Calculated properties

DFT (PBEsol) gives ordered MgS0.8Te0.2 (No. 119) ((001) biaxial strain, ε = -2%) (remark: without LO-TO splitting) a maximum zone-center phonon frequency (no LO-TO splitting) of 394 cm-1. r2SCAN meta-GGA gives CrCo5 (No. 123) (remark: without LO-TO splitting) a maximum zone-center phonon frequency (no LO-TO splitting) of 298 cm-1. DFT (PBEsol) predicts that Mg6Zn2N (No. 123) (remark: without LO-TO splitting) has a maximum zone-center phonon frequency (no LO-TO splitting) of 504 cm-1. DFT (PBEsol) predicts that NaBTiO4 (No. 82) (remark: without LO-TO splitting) has a maximum zone-center phonon frequency (no LO-TO splitting) of 961 cm-1. Experiment gives ZnS (F-43m) a highest zone-centre phonon of 277 cm⁻¹ (Raman scattering at room temperature). r2SCAN meta-GGA gives 8H-ZnS (No. 186) (remark: without LO-TO splitting) a maximum zone-center phonon frequency (no LO-TO splitting) of 342 cm-1. r2SCAN meta-GGA predicts that CdBi2Te2Se2 (No. 5) (fixed CdIn2Te2Se2 cell) (remark: without LO-TO splitting) has a maximum zone-center phonon frequency (no LO-TO splitting) of 169 cm-1. MACE-MPA-0 (machine-learned potential) predicts that CaMnSn (No. 129) (fixed CaRhSn cell) (remark: without LO-TO splitting) has a maximum zone-center phonon frequency (no LO-TO splitting) of 162 cm-1. DFT (PBEsol) predicts that Cs2BaCd2Se4 (No. 12) (remark: without LO-TO splitting) has a maximum zone-center phonon frequency (no LO-TO splitting) of 194 cm-1.